## V2CrRu9 (space group P4/mmm)
DFT-HSE06 results
V/N: 13 Å3/atom

## Y₃IrZn₂ (space group P4/mmm, #123)
DFT-PBEsol results
density of electronic states g(E) within roughly 0.2 eV on either side of the Fermi level: 0.711 states/eV per atom

## InGa₃Al₄As₈ (space group C2, #5), at 4.5 GPa
DFT-HSE06 results
me*: 0.21 m₀

## Zr₃Ni₄Ge₄ (space group Immm, #71)
DFT-r2SCAN results
V/N: 15 Å3/atom

## ε-FeSi (space group P213)
PET-OMAD-S (machine-learned potential) results
VRH shear modulus G: 127.9 GPa
Hill Young's modulus EH: 319.9 GPa
elastic tensor component C11: 367.7 GPa
elastic tensor component C12: 136.5 GPa
elastic tensor component C44: 136.8 GPa
Hill-averaged Poisson ratio: 0.250
lab value: shear modulus = 116.5 GPa (ultrasonic interferometry with synchrotron X-rays), Young's modulus = 312 GPa (polycrystal, 273 K, flexural resonance), C11 = 346.3 GPa (single crystal, 6.5 K, ultrasonic pulse-echo), C12 = 112.9 GPa (single crystal, 292.8 K, ultrasonic pulse-echo), C44 = 125.2 GPa (single crystal, 300 K)

## Ga6PAs5 (space group R3)
PET-MAD-S 1.6 (machine-learned potential) results
incompressibility: 66 GPa

## Hf₂S₃Se, isolated sheet
DFT (LDA) results
ionization potential: 6.2 eV

## NpAsTe (space group P4/nmm, #129), +1% uniaxial strain along [001]
DFT-HSE06 results
magnetization M: 1.2 μ_B/atom

## C₁₄H₁₄PtO₁₆ (space group P-1, #2)
vdW-DF results
V/N: 10 Å3/atom

## Sr₂Cu₂ZrSe₅ (space group C2/m, #12), -1.5% uniaxial strain along [010]
DFT-r2SCAN results
E_strain: 1.853 meV atom⁻¹
uniaxial stress σ (positive in tension): -1.618 GPa

## RbMgLiTe2 (space group I-4m2)
AM05 results
lowest q = 0 optical phonon frequency ν_opt (minus sign if imaginary): 44.38 cm-1

## rhombohedral BFO (space group R3c, #161), +5.4% shear strain between [0001] and [11-20]
DFT-r2SCAN results
largest single-site spin moment (m_max): 3.869 μ_B
E_strain: 3.771 meV atom⁻¹
shear stress component: 1.796 GPa
lab value: unstrained BiFeO3 (perovskite, R3c): ordered moment = 3.7 μB (for Fe, neutron diffraction)

## CsCaI3 (space group Cmcm), on the lattice of CsPbI3
GW (G0W0@r²SCAN) results
theoretical minimum vertical band gap: 6.116 eV

## TiMnPd6 (space group P4/mmm), at 10 GPa
PBEsol+DMFT results
maximum PM-phase persistent d-shell moment: 4.014 μ_B
largest instantaneous d-shell moment m_inst: 4.105 μ_B

## In₄GaP₃As₂ (space group Imm2, #44)
DFT-PBEsol results
E_f: -0.2 eV per atom

## VHg (space group Pm-3m, #221)
AM05 results
remark: not the ground state
density of electronic states g(E) within roughly 0.2 eV on either side of the Fermi level: 1.271 states/eV per atom
mean Fermi velocity ⟨vF⟩: 2.188 10⁵ m/s
spin polarization around the Fermi energy: 20.00 %
largest single-site spin moment (m_max): 0.877 μ_B